1. InSe (indium(II) selenide) (space group Pnnm): r2SCAN+rVV10 electron mass (along b) 0.11 m_e, electron mass (along c) 0.39 m_e, electron mass (along a) 0.44 m_e [experimental value: InSe (layered, R3m): electron mass 0.124 m_e (single crystal, in the basal plane, 4 K, oscillatory magnetoabsorption with nonparabolicity fit); InSe (γ, R3m): electron mass 0.081 m_e (along c, cyclotron resonance)]